When magnesium telluride (MgTe) (No. 166) is calculated with HSE06+D3(BJ), the theoretical bandgap energy is 2.48 eV. When MgTe (zincblende, F-43m) is measured, the band gap is 3.4 eV (direct, low temperature).
When SrMgZn2F8 (Cmmm) is calculated with DD-RSH-CAM, the theoretical bandgap energy is 11.60 eV.
When AuNa₃ intermetallic (No. 139) is calculated with PET-MAD-S 1.6 (machine-learned potential), the mean atomic volume is 23.9 Å^3/atom.
When In₄SiGe₃O₁₄ (No. 166) is calculated with HLE16, the one-third of the trace of the high-frequency dielectric tensor is 3.904, the mean long-wavelength refractive index is 1.976 and the signed birefringence (n_ε − n_ω) is 0.023.
When LiO (P-6m2) is calculated with PET-OMat-S (machine-learned potential), the mean atomic volume is 8.5 Å^3/atom. Experimentally, LiO (P63/mmc) has a volume of 8.47 Å³/atom (diffraction).
When SbTeO (No. 139) is calculated with SevenNet-0 (machine-learned potential) (remark: doubtful: it relaxed to a cell whose proportions differ from the given one's by over 8%; without LO-TO splitting), the highest-frequency Γ mode without LO–TO splitting is 316 cm-1.
When Pt₅Pb intermetallic (No. 65) is calculated with PET-OMAD-S (machine-learned potential), the G_VRH is 37.05 GPa, the Young's modulus E in the Hill approximation is 105.0 GPa, the polycrystalline Poisson's ratio ν (Hill average) is 0.418, the speed of sound (longitudinal, polycrystalline) is 3.602 km s⁻¹, the polycrystalline shear wave velocity is 1.355 km s⁻¹ and the Debye temperature derived from elastic moduli is 180.8 K.
We ran PET-OMAD-S (machine-learned potential) on strontium magnesium germanide (SrMg₄Ge₃) (No. 123) and found that its mean atomic volume is 22.3 Å^3/atom.
We ran PET-OMAD-S (machine-learned potential) on KN3 (R-3m) and found that its lowest Γ-point phonon frequency excluding acoustic modes (imaginary reported as negative) is 123.7 cm-1.
When WTiSSe₃ (No. 156) is calculated with DFT-LDA, the theoretical bandgap energy is 0.00 eV.
When B2ClBr5 (Pm) is calculated with r2SCAN+D3(BJ) (remark: without LO-TO splitting), the highest-frequency Γ mode without LO–TO splitting is 891 cm-1.
When Sr₄GeS₅ (No. 79) (under an applied pressure of 4 GPa) is calculated with GGA-PBEsol, the mean atomic volume is 23.9 Å^3/atom.
We ran GGA-PBEsol on CuAuZnGeS4 (I-4) (remark: doubtful: the cell and its end members may not have kept one structure) and found that its excess enthalpy over a mechanical mixture of I-4 Cu₂ZnGeS₄ and I-4 Au₂ZnGeS₄ is 10.16 meV atom⁻¹.
We ran r2SCAN+D3(BJ) on Mg₄RbP₂As (No. 123) and found that its ΔE_f is -0.79 eV atom⁻¹.
We ran r2SCAN meta-GGA on Cu₂Al intermetallic (No. 129) and found that its mean atomic volume is 13.3 Å^3/atom.
We ran GGA-PBEsol on potassium gold copper sulfide (K₂AuCuS₂) (No. 12) (with the lattice vectors of K₂AuCuSe₂) and found that its theoretical bandgap energy is 1.32 eV.